Computed values

KCaAsO4 [R-3] by r2SCAN+rVV10 -> volume 17.4 Å³/atom
Al2Au2Th [P4/nmm, tetragonal] by r²SCAN -> volume 20.1 Å³/atom
HfRhSi [Pnma] by r²SCAN -> volume 15.6 Å³/atom
AuCu6Ge [P-6m2, hexagonal] by r2SCAN+rVV10 -> volume 12.6 Å³/atom
Zn16GaAl15O16N16 [Cm] by r2SCANh -> volume 11.0 Å³/atom
1T-TiSe2 [P-3m1, trigonal] by r2SCAN+rVV10 -> volume 22.1 Å³/atom; vs experimental value: volume 21.80 Å³/atom (diffraction)
In2Ti5Sb [I4/mcm, tetragonal] by r²SCAN -> volume 19.2 Å³/atom
NaCaBr3 [R-3] by r2SCAN+rVV10 -> volume 30.5 Å³/atom
InSi2Sb [I-42d, tetragonal] by r2SCAN+rVV10 -> volume 27.1 Å³/atom
WSi [P4/nmm] by r²SCAN -> volume 14.0 Å³/atom
ZnCu2GeTe2S2 [C2, monoclinic] by HSE06 -> volume 22.8 Å³/atom
B2 RuSi, no spin by r²SCAN -> volume 12.4 Å³/atom